When BaRh2 (Fd-3m) is measured, a = 7.852 Å (C15).
Task: estimate the r2SCAN meta-GGA result for MgCu2-type BaRh₂.
Answer: a 7.864 Å

Q: What does DFT (PBEsol) give for an Al-on-Ge substitution (Al_Ge) in a sheet of GeTiO₃ (on 1 of 6 sublattice sites)?
A: The a is 4.998 Å, the distance between the outermost atomic planes is 4.309 Å, the average nearest-neighbor distance at the 3-coordinate dopant site is 1.815 Å and the relative variation of the area per atom is 0.636 %.

Task: estimate the DFT (PBEsol) result for CoNi₄ in C2/m, no. 12.
Answer: a 8.121 Å, unit-cell parameter b 2.442 Å, lattice constant c 5.997 Å, crystal density 9.410 g/cm^3, mean distance to the closest neighbouring atom 2.439 Å and β angle of the conventional unit cell 119.3 degrees

Q: What does rev-vdW-DF2 give for NbMoSe₄ in P-6m2, no. 187?
A: The a is 3.376 Å and the lattice constant c is 12.91 Å.

Q: What does DFT (PBEsol) give for an In-on-Pd substitution (In_Pd) in Ir₂Pd in I4/mmm, no. 139 (11.1% In-doped, under -0.8% (001) epitaxial strain)?
A: The a is 2.699 Å, the lattice constant c is 11.79 Å, the average nearest-neighbor distance at the 12-coordinate dopant site is 2.769 Å and the change in average atomic volume is 1.127 %.

Q: What does r2SCAN meta-GGA give for a B-on-N substitution (B_N) (site 2 of 6) in TiMo₃CN₃ in P3m1, no. 156 (5.56% B substitution)?
A: The a is 2.891 Å, the lattice constant c is 22.47 Å, the average nearest-neighbor distance at the 6-coordinate dopant site is 2.172 Å and the change in average atomic volume is 0.787 %.

In experiments on RbFe2As2 (I4/mmm), a = 3.871, c = 14.464 Å (tetragonal ThCr2Si2 type, 300 K, powder X-ray diffraction).
Task: estimate the DFT (PBEsol) result for RbFe2As2 in I4/mmm.
Answer: a 3.694 Å and lattice constant c 14.52 Å

Q: What does DFT (PBEsol) give for LaPt₂GeSi in Pmm2, no. 25?
A: The a is 4.323 Å, the unit-cell parameter b is 4.326 Å, the lattice constant c is 9.873 Å, the crystal density is 11.33 g/cm^3, the mean distance to the closest neighbouring atom is 2.617 Å and the shortest interatomic distance is 2.428 Å.